Within MACE-MPA-0 (machine-learned potential), the TaGaAs (001) surface [C2] (11.3-Å-thick slab) is found to have a surface energy σ of 1.2 J/m². the TaNbC (11-20) surface [P3m1] (7.8-Å-thick slab) was studied in DFT-PBE, where its density of states within about 0.2 eV of the Fermi energy equals 0.611 states/eV per atom. Mg<sub>2</sub>Pt<sub>3</sub>O<sub>8</sub> [R-3m] was studied in DFT-PBEsol, where its computed E<sub>g</sub>^dir equals 1.747 eV. Sn substituting for Al (site 1 of 2) in Al2B3N5 [Cm] (1 in 6) was studied in DFT-PBEsol (remark: doubtful), where its energy of substitution equals 6.6 eV. Within PBE0, a 2D form of tolbachite (CuCl<sub>2</sub>) (3L) is found to have a magnetization M of 0.3 μB/atom. Within DFT-r2SCAN, Hf<sub>8</sub>C<sub>5</sub> [R-3m] is found to have a density of states within about 0.4 eV of the Fermi energy of 0.365 states/eV per atom. ordered W<sub>0.5</sub>Mo<sub>0.5</sub>SSe [P3m1] was studied in DFT (LDA), where its computed width of the largest electronic gap close to E<sub>F</sub> equals 0.418 eV and its computed energy separation between the highest filled and lowest empty states equals 0.418 eV. As measured, W0.5Mo0.5SSe (alloy, P63/mmc) has an optical gap of 1.74 eV (nanostructure, UV-Vis absorbance). the HfGeO<sub>4</sub> (100) surface [Cmmm] (9.8-Å-thick slab) was studied in HSE06@PBE, where its computed E<sub>g</sub>^dir equals 2.186 eV. Within DFT-r2SCAN, Ta<sub>5</sub>VN<sub>6</sub> [P-6] is found to have a computed band gap E<sub>g</sub> of 0.0 eV. Within SevenNet-l3i5+D3(BJ) (machine-learned potential), a silicon dopant on a gallium site (site 2 of 2) in 2H ε-GaSe (1 out of 16) is found to have an energy of substitution of 0.6 eV. the WGeSi (100) surface [P4/nmm] (8.1-Å-thick slab) was studied in DFT-PBE, where its computed band gap E<sub>g</sub> equals 0.0 eV. Within DFT (LDA), ordered In<sub>1.5</sub>Ga<sub>0.5</sub>O<sub>3</sub> [R3] is found to have a computed band gap E<sub>g</sub> of 1.3 eV. the ordered Ga<sub>0.5</sub>Al<sub>0.5</sub>P (11-20) surface [P3m1] (7.8-Å-thick slab) was studied in DFT (LDA), where its electron affinity (EA) equals 4.2 eV. Within DFT-r2SCAN, a neutral In-on-Mg antisite in MgZrInC [P-6m2] (32-atom cell) is found to have a mean outward NN displacement Δr around the defect of 0.025 Å and a largest displacement of a host atom of 0.065 Å. the R8 Sn (11-20) surface [R-3] (18.3 Å slab, dangling bonds saturated with H) was studied in DFT-r2SCAN, where its computed band gap E<sub>g</sub> equals 0.0 eV. In experiments on bulk Sn (α, Fd-3m), the band gap is 0.0 eV (300 K). AgAl<sub>3</sub> [P4/mmm] (ε<sub>biaxial</sub> = -1%, strain plane (001)) was studied in DFT-PBE, where its lattice parameter a equals 2.860 Å and its c equals 8.067 Å. the Mo<sub>2</sub>CSi (100) surface [Pmn2<sub>1</sub>] (6.0-Å-thick slab) was studied in DFT-r2SCAN, where its work function φ equals 4.5 eV. ordered AlAs<sub>0.25</sub>P<sub>0.75</sub> [P-43m] was studied in PET-MAD-S 1.6 (machine-learned potential), where its bulk modulus equals 76 GPa. The (010) surface of Ti2CuAl3 [Cm] (7.7 Å film) was studied in DFT-PBE, where its surface energy σ equals 1.8 J/m². WAu<sub>3</sub> [Fm-3m] was studied in DFT-r2SCAN, where its mean NN distance equals 2.804 Å, its lattice parameter a equals 6.475 Å, its average distance from Au to its 8 nearest neighbors equals 2.804 Å and its average distance from W to its 8 nearest neighbors equals 2.804 Å. Within DFT-PBEsol, a neutral Li interstitial in CuAu-I ordered InGaAs2 [P-4m2] (32-atom cell) is found to have a largest displacement of a host atom of 0.069 Å. A neutral Cd vacancy (site 1 of 5) in Cd5S3Se2 [Cm] (30-atom cell, from the pure elements) was studied in WC (remark: doubtful: it includes the strain energy of another functional's geometry), where its E<sub>f</sub> equals 3.9 eV. Pb<sub>3</sub>SnS<sub>4</sub> [P4/mmm] was studied in DFT-PBE, where its lattice parameter a equals 4.217 Å and its c equals 11.97 Å. the LiNbO<sub>2</sub> (11-20) surface [P6<sub>3</sub>/mmc] (5.7-Å-thick slab) was studied in DFT (LDA), where its surface energy σ equals 2.6 J/m². Within HSE06@PBE, the Y<sub>2</sub>HfSiO<sub>7</sub> (010) surface [Cm] (9.2-Å-thick slab) is found to have an electron affinity (EA) of 1.5 eV. Within DFT (LDA), a 2D form of ordered In<sub>0.5</sub>Ga<sub>0.5</sub>Se [P6<sub>3</sub>mc] (1-layer) is found to have a formation energy from the elements of -0.5 eV/atom. the ZnSnN<sub>2</sub> (11-20) surface [P3m1] (5.1-Å-thick slab) was studied in DFT-PBEsol, where its computed E<sub>g</sub>^dir equals 0.338 eV. Within PBE+D3, a lead dopant on an aluminum site (next to 3 As and 1 P) in GaAl<sub>2</sub>P<sub>2</sub>As [P3m1] (1 out of 8) (remark: doubtful: the cell isn't fully relaxed) is found to have an energy of substitution of 2.4 eV. The (001) surface of NaBH4 [P42/nmc] (5.8 Å film) was studied in DFT-HSE06, where its ionisation energy equals 7.7 eV. ordered W<sub>0.5</sub>Mo<sub>0.5</sub>Ge<sub>0.25</sub>Si<sub>1.75</sub> [Pm] was studied in DFT-PBEsol, where its density of states within about 0.4 eV of the Fermi energy equals 0.134 states/eV per atom. Within PBE+D3(BJ), trigonal Cd3SSeTe [P3m1] is found to have a computed energy separation between the highest filled and lowest empty states of 0.057 eV. A tungsten dopant on a niobium site in TaNbO<sub>5</sub> [P2/m] (1 out of 4) was studied in WC (remark: doubtful: it includes the strain energy of another functional's geometry), where its energy of substitution equals 2.2 eV.